Simulation summary

According to r2SCAN, AuCu3-type ScGa3 has a volume of 17 Å³ per atom. Measurements on ScGa3 (Pm-3m) find a volume of 17.17 Å³/atom (diffraction).
At the r2SCAN level, LiHg3 (P63/mmc, hexagonal) shows a volume of 21 Å³ per atom.
According to r2SCAN, Ru2GeP (P21/m) has a volume of 14 Å³ per atom.
According to r2SCAN, ScCoSi (Pnma) has a volume of 14 Å³ per atom.
According to rev-vdW-DF2, In3Te2Se2 (C2/m, monoclinic) has a volume of 28 Å³ per atom.
According to rev-vdW-DF2, zircon-type tantalum borate has a volume of 9 Å³ per atom. Measurements on it find a volume of 8.82 Å³/atom (diffraction).
According to HSE06, BaCuTeF (P4/nmm, tetragonal) has a volume of 23 Å³ per atom.
According to HSE06, Y2AgTe (R-3m, rhombohedral) has a volume of 28 Å³ per atom.